- Ge₅Si₂C₃ (space group R3m), (11-20) surface, thickness t = 6.9 Å: r²SCAN E_vac − E_VBM 4.7 eV
- InTaS₂Se₂ (space group P2₁/c), As replacing S, As doping level: 25%: revPBE (remark: doubtful: the average over energy may be far from the value at the Fermi level itself, and can even change the other way) near-Fermi-level density of states (DOS, window half-width ≈ 0.4 eV) 0.338 states/eV per atom
- Ti₂SnSi₃O₁₂ (space group P1): GGA-PBEsol Sn–neighbour distance averaged over the 4 closest atoms 1.940 angstrom
- Bi2Te2Se, sheet: GGA-PBE (remark: doubtful) E_vac − E_VBM 5.4 eV
- TiMoN₂ (space group P-6), Nb replacing Mo (site 1 of 3), Nb doping level: 11.1%: r²SCAN lattice parameter along the a axis 5.082 angstrom, unit cell dimension c 5.679 angstrom, ⟨d⟩ from the doped site to its 6 NNs 2.149 angstrom, volumetric strain based on volume per atom 0.448 %
- δ3-MoN, neutral Mo vacancy (site 2 of 2), cell size N_atoms = 32: r²SCAN near-Fermi-level density of states (DOS, window half-width ≈ 0.4 eV) 0.400 states/eV per atom
- h-GaTe, 2D sheet, 3-layer slab: PBEsol+D3 cleavage energy 0.3 J/m^2
- AgAuF4 (space group Fmmm), K substituting for Ag, 1 in 4: AM05 (remark: doubtful: it includes the strain energy of another functional's geometry) substitution energy E_sub -4.2 eV
- Si₇C (space group P-43m), N replacing Si (next to 1 C), 1/28 substitution: GFN1-xTB (tight binding) near-Fermi-level density of states (DOS, window half-width ≈ 0.4 eV) 0.219 states/eV per atom
- IrCo₃ (space group P-6m2): GGA-PBE near-Fermi-level density of states (DOS, window half-width ≈ 0.4 eV) 1.163 states/eV per atom, spin polarisation near the Fermi level -26.24 %, largest atomic spin magnetic moment 1.710 Bohr magnetons
- ZrCuSiAs (space group P4/nmm), (100) surface, thickness t = 7.3 Å: RPBE (remark: doubtful: it includes the strain energy of another functional's geometry) specific surface energy 1.5 J/m^2
- Al₄AsP₃ (space group P-43m): revPBE+D3(BJ) refractive index difference ne − no 0.000
- Y3Si2I (space group P-3m1), Sb substituting for Si, 1 in 8: GGA-PBEsol near-Fermi-level density of states (DOS, window half-width ≈ 0.4 eV) 0.284 states/eV per atom
- NaCl-type LiBr, (001) surface, thickness t = 10.8 Å: GGA-PBEsol electron affinity 1.7 eV
- AgBiO2 (space group C2/m), (010) surface, 7.1 Å film: PET-OMat-S (machine-learned potential) specific surface energy 0.2 J/m^2
- NbMoSSe₃ (space group P3m1), In replacing Mo (next to 6 Se), 1/6 substitution: r²SCAN+rVV10 substitution energy E_sub 3.7 eV
- NaBi₃ (space group P6₃/mmc): PBE+D3(BJ) near-Fermi-level density of states (DOS, window half-width ≈ 0.2 eV) 0.470 states/eV per atom
- face-centered cubic Rh, (001) surface, thickness t = 20.9 Å: GGA-PBEsol specific surface energy 2.7 J/m^2
- Sn₃GeO₈ (space group C222): GGA-PBEsol volume 13 A^3/atom
- MnFeCo₂ (space group P4mm), (110) surface, thickness t = 3.4 Å: MEAM (force field) specific surface energy 1.9 J/m^2
- RuAl₂ (space group I4/mmm), (100) surface, thickness t = 6.2 Å: HSE calculated band-gap energy 0.0 eV [measured: bulk RuAl2 (Fddd): band gap 0.3 eV (polycrystal, 95% dense, Arrhenius fit of resistivity above 500 K)]
- CuGaSeTe (space group Cc): GGA-PBE E_f -0.4 eV per atom
- Pb₃S₂Se (space group C2/m): GGA-PBE (remark: doubtful) hole eff. mass (directional harmonic avg.) 0.144 m_0
- RbKSr₆ (space group P-6m2): GGA-PBEsol volume 57 A^3/atom
- MnP-type PdGe (space group Pnma), (010) surface, 5.4 Å film: revPBE E_vac − EF 4.2 eV
- PdNiGeSi (space group P2₁/m), neutral Ge vacancy, relative to the pure elements, supercell of 32 atoms: GGA-PBE (remark: doubtful: it includes the strain energy of another functional's geometry) energy of formation 1.1 eV
- TiWRh₂ (space group P4/mmm), (110) surface, thickness t = 5.9 Å: r²SCAN near-Fermi-level density of states (DOS, window half-width ≈ 0.2 eV) 0.901 states/eV per atom
- MoReS4, neutral Mo vacancy in a sheet, 36-atom cell, from the pure elements: GGA-PBEsol energy of formation 2.1 eV
- Sr₄Hf₃ZrO₁₂ (space group P4/m): MACE-MPA-0+D3(BJ) (machine-learned potential) largest normal-mode wavenumber at the simulation cell's Brillouin-zone center 801.0 cm^-1, ΔE_mix vs. I4/mcm SrHfO₃ and I4/mcm SrZrO₃ 0.911 meV atom⁻¹
- Bi2Sb2SeS3Te2, sheet: GGA-PBEsol E_vac − E_VBM 5.9 eV
- Zr₄CN₃ (space group C2/m): DFT-LDA (remark: doubtful: the average over energy may be far from the value at the Fermi level itself, and can even change the other way) near-Fermi-level density of states (DOS, window half-width ≈ 0.4 eV) 0.274 states/eV per atom
- KLaTi₂O₆ (space group Cm), neutral Ti vacancy (site 1 of 2), cell size N_atoms = 30: vdW-DF-C09 net μ_spin per cell 4 Bohr magnetons, largest atomic spin magnetic moment 0.693 Bohr magnetons